tetragonal Bi1 La1 O1 S1 Se1 [P4/nmm]; HSE06; calculated lowest direct bandgap 1.20 eV [lab value: band gap 0.5 eV (polycrystal, diffuse reflectance)]
normal spinel MgIn<sub>2</sub>S<sub>4</sub>; r²SCAN; calculated lowest direct bandgap 2.20 eV
monoclinic wolframite ScNbO<sub>4</sub>; HSE06; calculated lowest direct bandgap 5.17 eV [lab value: band gap 4.8 eV (monoclinic wolframite-type, powder, UV-vis diffuse reflectance)]
orthorhombic O4 V3 [Fdd2]; r2SCANh; calculated lowest direct bandgap 1.20 eV; crystallographic density D<sub>x</sub> 5.09 g cm⁻³; decomposition energy ΔE<sub>d</sub> (compound minus competing phases) 17 meV/atom
trigonal Al1 H6 Ir1 [P312]; HSE06; calculated lowest direct bandgap 5.06 eV; calculated band-gap energy (incl. SOC) 3.83 eV
rhombohedral Be2 Mg2 N2 O1 [R-3m]; HSE06; calculated lowest direct bandgap 5.43 eV
monoclinic In1 N3 W1 [P2<sub>1</sub>]; HSE06; calculated lowest direct bandgap 3.40 eV
orthorhombic K6 O1 Se2 [Cmce]; HSE06; calculated lowest direct bandgap 2.26 eV
rhombohedral Ga2 Ge1 Mg1 O6 [R3]; r²SCAN; calculated lowest direct bandgap 3.80 eV
Al2Ge3N4 [Pca21]; r²SCAN; calculated lowest direct bandgap 1.10 eV
NbO(PO4) [P4/n]; HSE06; calculated lowest direct bandgap 5.20 eV
Ag2Co(SO4)F3 [P1]; HSE06; calculated lowest direct bandgap 2.01 eV
monoclinic Ba1 Hf2 O5 [C2/m]; r²SCAN; calculated lowest direct bandgap 3.96 eV
hexagonal Be3 Cs1 F9 Mg1 [P-6c2]; HSE06; calculated lowest direct bandgap 9.58 eV
monoclinic Al4 O8 Si1 [P2<sub>1</sub>/c]; HSE06; calculated lowest direct bandgap 7.52 eV; crystallographic density D<sub>x</sub> 4.08 g cm⁻³; decomposition energy ΔE<sub>d</sub> (compound minus competing phases) 102 meV/atom [lab value: Al4 O8 Si1 (2:1 mullite, Pbam): density 3.125 g/cm³ (298 K, X-ray diffraction); Al4 O8 Si1 (mullite, Pbam): band gap 7.7 eV (single crystal, 2:1-mullite)]
RbLiCl2 [Cmcm]; PBE0; calculated lowest direct bandgap 7.25 eV; crystallographic density D<sub>x</sub> 2.49 g cm⁻³; decomposition energy ΔE<sub>d</sub> (compound minus competing phases) 0 meV/atom
monoclinic Be1 O4 Y2 [P2<sub>1</sub>/c]; HSE06; calculated lowest direct bandgap 6.18 eV
rhombohedral Gd3 In1 O6 [R-3]; HSE06; calculated lowest direct bandgap 5.20 eV; calculated band-gap energy (incl. SOC) 4.96 eV
rhombohedral Mn1 N2 W1 [R3m]; HSE06; calculated lowest direct bandgap 1.27 eV
monoclinic O7 Sb1 W1 Y1 [P2<sub>1</sub>/c]; r2SCAN+rVV10; calculated lowest direct bandgap 2.72 eV
monoclinic Ir1 Li1 Nd1 O6 Pb1 [P2<sub>1</sub>]; r2SCANh (remark: 4f levels left out); calculated lowest direct bandgap 1.38 eV
cubic Ag2 O1 [Fd-3m]; HSE06; calculated lowest direct bandgap 2.15 eV; crystallographic density D<sub>x</sub> 3.56 g cm⁻³; decomposition energy ΔE<sub>d</sub> (compound minus competing phases) 91 meV/atom [lab value: Ag2 O1 (Pn-3m): band gap 1.4 eV; Ag2 O1 (cubic, Pn-3m): density 7.14 g/cm³ (289.65 K)]
triclinic Cu12 Fe17 O40 Ru1 [P-1]; r²SCAN; calculated lowest direct bandgap 0.30 eV
cubic Au1 Cs1 [Fm-3m]; HSE06; calculated lowest direct bandgap 2.50 eV; calculated band-gap energy (incl. SOC) 2.46 eV [lab value: Au1 Cs1 (Pm-3m): optical gap 2.6 eV (optical absorption)]
orthorhombic Bi1 Sb1 Sr4 Te1 [I2<sub>1</sub>2<sub>1</sub>2<sub>1</sub>]; HSE06; calculated lowest direct bandgap 1.82 eV
triclinic Cl6 I6 Pt3 Rb2 Ti1 [P-1]; HSE06; calculated lowest direct bandgap 1.58 eV; calculated band-gap energy (incl. SOC) 1.46 eV
orthorhombic Al2 O4 V1 [Imma]; r2SCAN+U; calculated lowest direct bandgap 1.96 eV
alpha-cristobalite SiO2 [P41212]; HSE06; calculated lowest direct bandgap 7.52 eV [lab value: SiO2 (P42/mnm): optical gap 8.75 eV (single crystal, 290 K, optical absorption threshold)]
triclinic Cl1 F3 Tc1 [P-1]; r2SCAN+rVV10; calculated lowest direct bandgap 2.07 eV
K2Mn7Fe4O20(OH)2 [P1]; r2SCAN+U; calculated lowest direct bandgap 1.37 eV
orthorhombic Cu4 Hf1 O4 [Pcca]; r2SCAN+rVV10; calculated lowest direct bandgap 1.65 eV
orthorhombic Na2 S1 Se3 W1 [Pnma], ISPIN = 1; r²SCAN; calculated lowest direct bandgap 1.82 eV